Calculated properties

RbSrMg4 (F-43m) by PBEsol (remark: without LO-TO splitting) -> highest zone-center phonon frequency 213 cm-1
Li7O2I3 (I4/mmm) by vdW-DF3-opt1 (remark: without LO-TO splitting) -> highest zone-center phonon frequency 583 cm-1
gold monocyanide (AuCN) (P6mm) by HSE06+D3 -> calculated band gap 2.4 eV
Ga2AlP3 (I-4m2), +3% biaxial strain parallel to (001) by PBEsol -> volume 21 Å³/atom
tetragonal platinous sulfide, under uniaxial strain of +1% in the [100] direction by evGW0@r2SCAN -> calculated smallest direct gap 1.465 eV; vs experiment: unstrained PtS (tetragonal, B17, P42/mmc): optical gap = 0.8 eV (polycrystal)
BiSeO (I4/mmm) by SCAN+rVV10 -> formation energy -0.8 eV/atom
As2Al2N3P (Pmm2) by r2SCAN -> density 4.037 g/cm³, mean distance to the nearest neighbour 1.987 Å, lattice constant a 3.458 Å, lattice constant b 6.598 Å, lattice constant c 4.989 Å, mean distance from the As site to its 3 nearest neighbours 2.173 Å
Ti3MoRh2 (P4/mmm), using the Ti3MoCu2 cell parameters by r2SCAN -> mean distance to the nearest neighbour 2.659 Å, mean distance from the Rh site to its 14 nearest neighbours 2.860 Å
rhombohedral LaAlO3 (R-3c), -4.5% biaxial strain in the (0001) plane by PBEsol+D3(BJ) -> energy relative to the unstrained cell 69.64 meV/atom, mean in-plane stress, positive in tension -25.81 GPa
Mg2HgZnS4 (P3m1) by PBEsol -> formation energy -0.9 eV/atom
Cd4HgSeTe4 (I-4), under uniaxial strain of +2.4% in the [110] direction by r2SCAN -> energy relative to the unstrained cell 1.968 meV/atom, uniaxial stress, positive in tension 0.790 GPa
NH4I (Imm2) by LDA -> calculated smallest direct gap 3.871 eV
Mg3Zn4S5Se2 (R3m) by r2SCAN (remark: without LO-TO splitting) -> highest zone-center phonon frequency 403 cm-1
L12 VRh3 by SCAN -> volume 13 Å³/atom; vs experiment: volume = 13.55 Å³/atom (diffraction)
SbVO4 (I41/amd) by LDA -> hole mass (harmonic mean over directions) 0.483 m_e
Pb5SSe4 (C2/m) by r2SCAN (remark: doubtful) -> hole mass (harmonic mean over directions) 0.139 m_e